Computed values

(11-20) Al2 As3 In1 surface [P3m1], 8.2 Å thick
functional: r2SCAN
theoretical minimum direct energy gap: 1.771 eV

tungsten disulfide [P6_3/mmc], atomically thin sheet, 3 ML
functional: PBE+D3(BJ)
theoretical minimum direct energy gap: 1.854 eV
observed: bulk WS2 (P63/mmc): smallest direct gap 2.0 eV (300 K, A exciton transition energy, exciton binding not added)

diamond cubic Si [Fd-3m], (001) surface, 5.4 Å film, hydrogen-capped
functional: HSE06
theoretical minimum direct energy gap: 2.781 eV
observed: bulk Si (Fd-3m): smallest direct gap 3.4 eV (300 K)

Bi1 I2 Sb1 Se2 [Pmc2_1], atomically thin sheet, 2 ML
functional: HSE06@PBE
theoretical minimum direct energy gap: 2.103 eV

(010) Ge2 N2 O1 surface [Cmc2_1], 5.8 Å thick
functional: PBE
theoretical minimum direct energy gap: 1.424 eV

Al2PAs [P3m1], (11-20) surface, 7.9 Å film
functional: HSE06
theoretical minimum direct energy gap: 2.514 eV

(110) zinc blende hafnium carbide surface [F-43m], 10.7 Å thick
functional: HSE06
theoretical minimum direct energy gap: 1.046 eV

MgO [Fm-3m]
functional: PBE0@PBE
theoretical minimum direct energy gap: 7.240 eV
observed: band gap 7.77 eV

(11-20) Cd1 Pb1 Se1 Te1 surface [R3m], 8.5 Å thick
functional: r2SCAN
theoretical minimum direct energy gap: 1.780 eV

NaZnP [P4/nmm], (100) surface, 8.0 Å film
functional: PBEsol
theoretical minimum direct energy gap: 0.695 eV

S2 Sb2 Sn1 Te2 [R3m]
functional: HSE06
remark: doubtful: the k-points may have missed a band edge, or a crossing of bands
theoretical minimum direct energy gap: 0.172 eV

beta-Ge3N4 [P63/m], (0001) surface, 7.7 Å film
functional: r2SCAN
theoretical minimum direct energy gap: 1.109 eV

As4 Ca4 Ga1 Li1 [Cm]
functional: HSE06@PBE
theoretical minimum direct energy gap: 0.797 eV

AlBN2, (11-20) film, about 7 Å thick, with As for the outermost N
functional: HSE06@PBE
theoretical minimum direct energy gap: 2.681 eV

(010) Ge3 Si2 Sn1 surface [Imm2], H-terminated 18.2 Å slab
functional: PBE
theoretical minimum direct energy gap: 0.500 eV

(11-20) Cd1 H2 Sn1 Sr1 surface [P3m1], 9.5 Å thick
functional: LDA
theoretical minimum direct energy gap: 0.632 eV

aluminum chloride [C2/m], atomically thin sheet, 3 ML
functional: PBE0@PBE
theoretical minimum direct energy gap: 7.613 eV

In1 N3 Sc1 Y1, (110)-oriented film, with a thickness of about 10 Å
functional: LAK
theoretical minimum direct energy gap: 1.180 eV

(110) ordered Zr0.5Ti0.5O2 surface [Pmc2_1], 7.2 Å thick
functional: PBE
theoretical minimum direct energy gap: 3.415 eV
observed: bulk Zr0.5Ti0.5O2 (alloy, Pbcn): band gap 3.65 eV (diffuse reflectance at room temperature)

barium chloride, (001)-oriented film, ~9 Å thick, outermost Cl replaced by F
functional: HSE06
theoretical minimum direct energy gap: 5.996 eV

cadmium chloride [R-3m], atomically thin sheet, 3 ML
functional: LDA (VWN)
theoretical minimum direct energy gap: 3.351 eV
observed: bulk CdCl2 (R-3m): band gap 6.4 eV (single crystal, near-normal-incidence reflectance)

Br1 In2 P1 [Pmn2_1], atomically thin sheet, 2 ML
functional: HSE06@PBE
remark: doubtful: the k-points may have missed a band edge, or a crossing of bands
theoretical minimum direct energy gap: 1.678 eV

SnSi2 [P3m1], (11-20) surface, 4.1 Å film, hydrogen-capped
functional: PBE
theoretical minimum direct energy gap: 2.082 eV

CdZnSe2 [R3m], (11-20) surface, 4.1 Å film
functional: PBEsol+D3(BJ)
theoretical minimum direct energy gap: 2.360 eV
observed: bulk CdZnSe2 (alloy, F-43m): band gap 2.1 eV (experimental value quoted from Adachi's 2009 compilation)